Simulation summary

- Heusler Co$_2$TiGa: r2SCAN meta-GGA volume 12.3 Å³/atom; vs measured: volume = 12.47 Å³/atom (diffraction)
- Ir$_7$Cu (space group Fm-3m): r2SCAN meta-GGA volume 14.0 Å³/atom
- NaCa$_{11}$Sb$_6$ (space group P4/nmm): r2SCAN+rVV10 density 3.52 g/cm³, energy above competing phases 56 meV/atom, cohesive energy 3.36 eV/atom, states at Fermi level 0.03 per eV per atom
- LuPSe (space group Pnma): r2SCAN meta-GGA density 7.87 g/cm³, energy above competing phases 44 meV/atom, cohesive energy 4.93 eV/atom, states at Fermi level 0.01 per eV per atom
- trigonal Hf2Ga4Sc3NaN10 (space group P3m1): r2SCAN meta-GGA bulk modulus 173 GPa
- orthorhombic CaTiO$_3$: r2SCAN meta-GGA density 4.05 g/cm³, energy above competing phases -32 meV/atom, cohesive energy 6.51 eV/atom; vs measured: density = 4.1 g/cm³ (orthorhombic phase II, 298 K)
- ordered K$_{0.5}$Na$_{0.5}$ThMg$_2$P$_2$N (space group P4mm): r2SCAN+rVV10 net magnetic moment 0.00 μB/atom
- MgNi$_3$N (space group Pm-3m), (100) surface plane, no spin: r2SCAN meta-GGA surface energy 1.56 J/m2
- Ga$_2$(CN$_2$)$_3$ (space group R-3c): r2SCAN meta-GGA volume 11.4 Å³/atom
- TiNi6Pt4ZnAl8 (space group P4/mmm), (1110) surface: RPBE adsorption energy of C by RPBE 2.70 eV
- ordered ZnSn$_{0.5}$Si$_{0.5}$N$_2$ (space group Pmn2$_1$), (010) surface plane: r2SCAN meta-GGA ionization energy 5.39 eV
- SrIrIn$_2$ (space group Cmcm): rev-vdW-DF2 volume 24.0 Å³/atom
- CaMgS$_2$ (space group P3m1): r2SCAN+rVV10 electrons' least distance to the next band, among the states near their edge 1.62 eV, electron mass in the lightest direction 0.39 mₑ, electron mass in the heaviest direction 1.10 mₑ, distance from the electrons' edge to the other spin's 0.00 eV, electrons' distance to the next band at their edge 1.71 eV, holes' least distance to the next band, among the states near their edge 0.00 eV
- CsBaH$_3$ (space group Pnma): r2SCAN meta-GGA net magnetic moment 0.00 μB/atom
- Tl$_4$ZrTe$_4$ (space group R-3), (21-31) surface plane: r2SCAN+rVV10 surface energy 0.29 J/m2
- Sr$_2$Ru$_2$O$_7$ (space group Fd-3m): r2SCAN meta-GGA calculated band gap 0.00 eV
- LaInTi$_2$Sb$_2$O$_{12}$ (space group P312): G0W0@r2SCAN, before the exciton calculated band gap by G0W0, before the exciton 4.94 eV
- Pd5IrTe4 (space group C2): r2SCAN meta-GGA density 9.67 g/cm³, cohesive energy 3.97 eV/atom, states at Fermi level 0.367 per eV per atom
- wolframite-type ZnWO$_4$: an optimally tuned hybrid (PBE-based, with a spin-orbit correction) calculated excess of the least direct gap over the band gap, by the optimally tuned hybrid 0.03 eV
- Li$_3$Ni$_2$ZnAs$_3$ (space group Amm2): r2SCAN+rVV10 density 5.53 g/cm³, cohesive energy 3.33 eV/atom, states at Fermi level 0.445 per eV per atom
- Ni: r2SCAN meta-GGA shear modulus 108 GPa, Young's modulus 279 GPa; vs measured: shear modulus = 77 GPa, Young's modulus = 210 GPa (approximate)
- NaSr$_3$SnSe$_3$ (space group I-43m), neutral selenium vacancy (VSe): r2SCAN meta-GGA change of the net moment by a vacancy 0.00 μB
- arsenopyrite-type RuAsS: HSE06 hybrid DFT formation energy -0.68 eV/atom
- ordered InSb$_{0.25}$As$_{0.25}$P$_{0.5}$ (space group Pc): HSE06 hybrid DFT calculated band gap 0.86 eV